First-principles data

[r2SCAN+D3(BJ)] ZrSn2S6 [C2/m]: bulk modulus B0 = 35 GPa
[TM] Pd2Cd5Au [Cmmm]: computed energy gap = 0.00 eV
[DFT-HSE06] Ga2AlP2As [Imm2]: computed energy gap = 2.16 eV
[DFT-PBEsol] Ba2Ag [P-3m1]: ρ0λ averaged over transport directions = 23.17 10⁻¹⁶ Ω m², in-plane ρλ product = 24.39 10⁻¹⁶ Ω m², out-of-plane (c-axis) ρλ product = 21.07 10⁻¹⁶ Ω m², ν (Hill average) = 0.308, longitudinal sound speed in the polycrystalline material = 2.028 km s⁻¹, aggregate shear-wave velocity VS = 1.069 km s⁻¹
[DFT-r2SCAN] CaMg2Ag2 [I4/mmm], biaxial ε∥ = -1%, (100) plane: electronic DOS in a window of about ±0.2 eV centered on the Fermi energy = 0.464 states/eV per atom
[DFT-r2SCAN] MgTi2Cu3 [P4/mmm] (remark: without LO-TO splitting): maximum zone-center phonon frequency (no LO-TO splitting) = 262 cm-1
[DFT-r2SCAN] ZrSnSe4 [C2/m]: computed energy gap = 0.00 eV
[DFT-PBEsol] AlB4N5 [I-4m2]: lowest zone-center optical phonon frequency (negative if imaginary) = 243.5 cm-1, average ε∞ = 4.791, Tr(κL)/3 at 300 K = 243.1 W/m·K, κL perpendicular to c at 300 K = 298.4 W/m·K, direction-averaged lattice contribution to the thermal conductivity at 300 K with every element isotopically pure = 281.8 W/m·K, long-wavelength refractive index n∞ averaged over polarisation directions = 2.189
[DFT-r2SCAN] RuNiZn2 [P4/mmm], at the lattice parameters of FeNiZn2: electronic DOS in a window of about ±0.2 eV centered on the Fermi energy = 0.817 states/eV per atom, ⟨vF⟩ = 3.831 10⁵ m/s
[r2SCAN+D3(BJ)-ATM] LiICl2 [P6_3/mmc] (remark: doubtful): average ε∞ = 3.741, long-wavelength refractive index n∞ averaged over polarisation directions = 1.934
[MS-PBEl] Sc8Zr2ZnHg [I4/mmm]: electronic DOS in a window of about ±0.4 eV centered on the Fermi energy = 1.282 states/eV per atom
[OFR2] CaLa2Zn [P4/mmm]: electronic DOS in a window of about ±0.4 eV centered on the Fermi energy = 1.228 states/eV per atom
[DFT-PBEsol] FeV [Pm-3m], -3% biaxial strain in the (001) plane (remark: without LO-TO splitting): maximum zone-center phonon frequency (no LO-TO splitting) = 222 cm-1
[DFT-r2SCAN] Y2CuIn [Fm-3m]: ΔEf = -0.41 eV atom⁻¹
[DFT-r2SCAN] Ca2HfZrSbP3 [Pm]: lowest zone-center optical phonon frequency (negative if imaginary) = 80.61 cm-1
[DFT (LDA)] Sn2SSeTe2 [P3m1], biaxial ε∥ = -1%, (0001) plane: electronic DOS in a window of about ±0.2 eV centered on the Fermi energy = 0.313 states/eV per atom
[DFT-PBEsol] CdSnSeTe [R-3m]: elastic stiffness constant C33 = 80.01 GPa, elastic stiffness constant C44 = 32.23 GPa, ν (Hill average) = 0.306, longitudinal sound speed in the polycrystalline material = 3.646 km s⁻¹, aggregate shear-wave velocity VS = 1.929 km s⁻¹, Debye temperature from elastic wave velocities = 215.3 K
[MACE-MPA-0 (machine-learned potential)] TiRuNiAl [P4mm]: elastic stiffness constant C44 = 82.89 GPa, ν (Hill average) = 0.302, longitudinal sound speed in the polycrystalline material = 6.392 km s⁻¹, aggregate shear-wave velocity VS = 3.405 km s⁻¹, Debye temperature from elastic wave velocities = 475.4 K
[DFT (LDA)] Y3InN [Pm-3m]: volume = 20.9 Å³ per atom
[r2SCAN+rVV10] Sr3Zn [P4/mmm]: volume = 41.2 Å³ per atom
[DFT-r2SCAN] NaAg2PoF [P4/mmm]: computed energy gap = 0.00 eV
[optB88-vdW] InSn [P4/mmm], at 1 GPa: electronic DOS in a window of about ±0.2 eV centered on the Fermi energy = 0.545 states/eV per atom, ⟨vF⟩ = 10.59 10⁵ m/s
[DFT-r2SCAN] SrPd2Si2 [I4/mmm]: mass density = 6.395 g/cc, mean NN distance = 2.643 Å, unit-cell parameter a = 4.308 Å, unit-cell parameter c = 9.979 Å, ⟨d⟩ from the Pd site to its 4 NNs = 2.479 Å [expt.: a = 4.31, c = 9.876 Å (X-ray powder diffraction)]
[DFT-HSE06] Cd3HgS3Te [Pc]: computed energy gap = 1.51 eV